orthorhombic WRuCoSi₃ (Pmm2, No. 25) / GGA-PBEsol / volume 14.5 Å3/atom
tetragonal Mg₄ZnGa (P4/mmm, No. 123), uniaxial strain ∥ [100]: +1.5% / r²SCAN / volume 19.6 Å3/atom
K2Sb2SSe3 (P1), at 4 GPa / HSE / volume 27.1 Å3/atom
orthorhombic WRu (Pmma, No. 51) / PET-OMat-S (machine-learned potential) / volume 15.0 Å3/atom
orthorhombic Rh₅Al₃ (Cmmm, No. 65), (001)-plane biaxial strain: +1% / GGA-PBEsol / volume 13.5 Å3/atom
orthorhombic Zr₂MnIr₂NiAl₂ (Fmm2, No. 42) / r²SCAN / volume 14.9 Å3/atom
orthorhombic ordered MgS₀.₅Te₀.₅ (Pmc2₁, No. 26) / r2SCAN50 / volume 27.0 Å3/atom
tetragonal Ti₄Mn₂Ir₄NiPtAl₄ (I4̄2m, No. 121) / r²SCAN / volume 13.6 Å3/atom
TaCoNiGa (F-43m) / MS2 (remark: doubtful: a missing or small moment may come from starting with too little spin, or none) / volume 12.8 Å3/atom
tetragonal AgCuZnSiS₄ (I4̄, No. 82) / PET-OMAD-S+D3(BJ) (machine-learned potential) / volume 18.3 Å3/atom
tetragonal ordered Mg₀.₂₅Cd₀.₇₅S (I4̄2m, No. 121) / r2SCAN-L / volume 24.7 Å3/atom
tetragonal NbVRu₄Zn₂ (P4/mmm, No. 123), uniaxial strain ∥ [110]: +1% / GGA-PBEsol / volume 13.8 Å3/atom
Co2Cu2Ni (P-1), P-1 order with 61% unlike pairs / MACE-MPA-0 (machine-learned potential) / volume 11.3 Å3/atom
trigonal ordered Mg₀.₅Zn₀.₅O (P3m1, No. 156) / PBEsol+D3 / volume 11.8 Å3/atom
tetragonal TaCo₄Al₅ (P4/mmm, No. 123), (001)-plane biaxial strain: +0.5% / r²SCAN / volume 12.4 Å3/atom
Zr2PdMn3Al2 (P3m1), no spin / GGA-PBEsol / volume 15.3 Å3/atom
Sc3HfAg4 (P4/mmm) / optPBE-vdW / volume 20.2 Å3/atom
Au3AgIn3Sb2 (C2221) / r²SCAN / volume 24.0 Å3/atom
hexagonal Co₄RuNi (P6̄m2, No. 187) / DFT-LDA / volume 10.6 Å3/atom
orthorhombic Sr₂BiPO₆ (Cmc2₁, No. 36) / MACE-MPA-0 (machine-learned potential) / volume 16.6 Å3/atom
Ga4Al3InAs6Sb2 (Cm), +1.2% uniaxial strain along [100] / HSE / volume 25.2 Å3/atom
monoclinic ordered GaSe₀.₅S₀.₅ (Cm, No. 8), uniaxial strain ∥ [100]: -2% / HSE06+D3 / volume 25.0 Å3/atom
hexagonal Zr₃Rh₂Ga₄ (P6̄, No. 174), under 8 GPa pressure / r²SCAN / volume 16.4 Å3/atom
tetragonal Pt₅PdZn₄ (P4/mmm, No. 123) / r²SCAN / volume 14.4 Å3/atom
TaCo2Al (Fm-3m), -1% biaxial strain in the (110) plane / GGA-PBEsol / volume 12.6 Å3/atom
monoclinic YBiO₂Te (P2₁/m, No. 11) / MACE-MPA-0 (machine-learned potential) / volume 21.7 Å3/atom
trigonal Ga₂B₂As₃Sb (P3m1, No. 156) / HSE / volume 19.2 Å3/atom
Ir6SnGe (P4/nbm) / GGA-PBEsol / volume 14.8 Å3/atom
monoclinic LaMnOTe₂ (C2/m, No. 12) / PET-OMat-S (machine-learned potential) / volume 23.5 Å3/atom
BaAgBi (P63/mmc) / r2SCAN+D3(BJ) / volume 32.6 Å3/atom [measured: volume 32.39 Å³/atom (diffraction)]
monoclinic ordered In₀.₅Al₀.₅Cl₃ (C2, No. 5) / r2SCAN+D3(BJ) / volume 24.2 Å3/atom
orthorhombic AgCNS (Pnnm, No. 58), uniaxial strain ∥ [001]: -1% / GGA-PBEsol / volume 19.5 Å3/atom [measured: unstrained AgCNS (Pnnm): volume 20.16 Å³/atom (diffraction)]